With PBE+D3(BJ), we obtain for W2S3Se in Cm a cell parameter a of 12.40 Å, a cell parameter along the b axis of 3.188 Å, a lattice parameter c of 5.517 Å, a ρ of 8.352 g cm⁻³, an average distance from each atom to its closest neighbor of 2.426 Å and a β angle of the conventional unit cell of 98.38 °.
With PBE, we obtain for Sc3Al2N5 in R-3m a cell parameter a of 3.086 Å and a lattice parameter c of 37.49 Å.
Calculations on In2GaAlSb4 in Pm with PBE yield a cell parameter a of 7.870 Å, a cell parameter along the b axis of 4.544 Å, a lattice parameter c of 7.887 Å, a ρ of 5.077 g cm⁻³, an average distance from each atom to its closest neighbor of 2.740 Å and a mean interatomic distance between gallium and its 4 nearest neighbouring atoms of 2.739 Å.
With PBEsol, we obtain for gallium substituting for aluminum (11-fold site) in Sc3Ta3Al2N2 in Amm2 (1 of 6 replaced) a cell parameter a of 8.595 Å, a cell parameter along the b axis of 3.243 Å, a lattice parameter c of 10.98 Å, an average distance from the dopant site to its 11 nearest neighbors of 2.942 Å and a volume change per atom of -0.407 %.
Calculations on molybdenum substituting for tantalum in TaNbO5 in P21/m (1 of 4 replaced) with PBEsol yield a cell parameter a of 3.826 Å, a cell parameter along the b axis of 7.693 Å, a lattice parameter c of 6.765 Å, an average distance from the dopant site to its 6 nearest neighbors of 1.944 Å and a volume change per atom of -0.735 %.
Calculations on phosphorus substituting for sulfur (site 4 of 4) in CdZn2S2Se in Cm (P doping level: 8.33%) with PBE yield a cell parameter a of 15.07 Å, a cell parameter along the b axis of 3.987 Å, a lattice parameter c of 9.646 Å, an average distance from the dopant site to its 4 nearest neighbors of 2.407 Å and a volume change per atom of 0.061 %.
With r2SCAN, we obtain for fluorine substituting for oxygen in nitratine (NaNO3) in R-3c (F doping level: 8.33%) a cell parameter a of 5.104 Å, a lattice parameter c of 16.41 Å, an average distance from the impurity site to its closest neighbour of 2.095 Å and a volume change per atom of 2.350 %.
Calculations on gallium substituting for tin (site 3 of 5) in CuSn5O6 in P4mm (Ga doping level: 10%) with rev-vdW-DF2 yield a cell parameter a of 3.818 Å, a lattice parameter c of 13.79 Å, an average distance from the dopant site to its 4 nearest neighbors of 2.058 Å and a volume change per atom of -2.016 %.
Calculations on rock-salt PbS in Fm-3m with LDA yield a cell parameter a of 5.852 Å, a ρ of 7.932 g cm⁻³, an average distance from each atom to its closest neighbor of 2.926 Å and a separation of the closest pair of atoms of 2.926 Å. In experiments on it, a = 5.931 Å and the density is 7.6 g/cm³ (cubic, 298 K).
With PBE+D3(BJ), we obtain for Sn3MgO4 in Amm2 a cell parameter a of 3.906 Å, a cell parameter along the b axis of 7.546 Å, a lattice parameter c of 9.395 Å, a ρ of 5.331 g cm⁻³, an average distance from each atom to its closest neighbor of 2.111 Å and an average interlayer spacing of 4.697 Å.
Calculations on Si substituting for As (site 2 of 4) in In3AlAs4 in R3m (6.25% Si) with PBEsol yield a cell parameter a of 4.220 Å, a lattice parameter c of 41.67 Å, an average distance from the dopant site to its 4 nearest neighbors of 2.520 Å and a volume change per atom of -0.206 %.
With PBEsol, we obtain for Nb substituting for Hf (site 3 of 3) in Hf5Al2C3 in R-3m (20% Nb) a cell parameter a of 3.220 Å, a lattice parameter c of 50.40 Å, an average distance from the dopant site to its 3 nearest neighbors of 2.208 Å and a volume change per atom of -2.688 %.
With PBEsol, we obtain for Ni3Cu in C2/m a cell parameter a of 4.262 Å, a cell parameter along the b axis of 2.459 Å, a lattice parameter c of 8.191 Å, a ρ of 9.411 g cm⁻³, an average distance from each atom to its closest neighbor of 2.444 Å and a mean interatomic distance between nickel and its 12 nearest neighbouring atoms of 2.459 Å.
With PBE+D3(BJ), we obtain for germanium substituting for gallium (site 4 of 4) in Ga2TeSe in P3m1 (1 of 16 replaced) a cell parameter a of 3.948 Å, a lattice parameter c of 16.15 Å, an average distance from the dopant site to its 4 nearest neighbors of 2.665 Å and a volume change per atom of 0.247 %.
With PBEsol, we obtain for trigonal Se a cell parameter a of 4.034 Å and a lattice parameter c of 5.129 Å. In the lab, it shows a = 4.36, c = 4.95 Å (gray, 298 K).
Calculations on N substituting for O (next to 1 W) in WMoO6 in P4mm (1 in 24) with PBE yield a cell parameter a of 5.327 Å, a lattice parameter c of 4.075 Å, an average distance from the impurity site to its closest neighbour of 1.793 Å and a volume change per atom of -0.020 %.
Calculations on molybdenum substituting for vanadium in cubic V3Si (1 of 24 replaced) with r2SCAN yield a cell parameter a of 4.691 Å, an average distance from the dopant site to its 14 nearest neighbors of 2.746 Å and a volume change per atom of 0.552 %.
Calculations on cadmium substituting for zinc in ZnIn2 in I4/mcm (Cd doping level: 25%) with PBEsol (remark: doubtful: the k-mesh, or the interpolation on it, may be too coarse) yield a cell parameter a of 6.910 Å, a lattice parameter c of 5.595 Å and an average distance from the dopant site to its 2 nearest neighbors of 2.797 Å.
Calculations on manganese substituting for lithium in Na2LiF3 in P-3m1 (1 of 4 replaced) with PBE yield a cell parameter a of 3.260 Å, a lattice parameter c of 7.931 Å, an average distance from the dopant site to its 6 nearest neighbors of 2.266 Å and a volume change per atom of 5.674 %.
Calculations on Cd4SeTe3 in R3m with PBE yield a cell parameter a of 4.616 Å, a lattice parameter c of 45.16 Å, a ρ of 5.450 g cm⁻³, an average distance from each atom to its closest neighbor of 2.798 Å and a separation of the closest pair of atoms of 2.687 Å.
Calculations on Ni2AuInBi in P3m1 with PBEsol yield a cell parameter a of 4.361 Å and a lattice parameter c of 5.389 Å.
Calculations on Se substituting for S in 2H-SnS2 in P-3m1 (1 in 18) with PBE+D3(BJ) yield a cell parameter a of 3.673 Å, a lattice parameter c of 5.808 Å, an average distance from the dopant site to its 3 nearest neighbors of 2.690 Å and a volume change per atom of 0.831 %.
With r2SCAN, we obtain for gallium substituting for cadmium (next to 4 S) in Cd2SSe in P3m1 (Ga doping level: 6.25%) a cell parameter a of 4.253 Å, a lattice parameter c of 13.81 Å, an average distance from the dopant site to its 4 nearest neighbors of 2.390 Å and a volume change per atom of -0.423 %.
Calculations on chlorine substituting for selenium (site 1 of 4) in ZrHf3Se8 in P-4m2 (Cl doping level: 6.25%) with r2SCAN yield a cell parameter a of 5.269 Å, a lattice parameter c of 11.31 Å, an average distance from the dopant site to its 3 nearest neighbors of 2.738 Å and a volume change per atom of -1.440 %.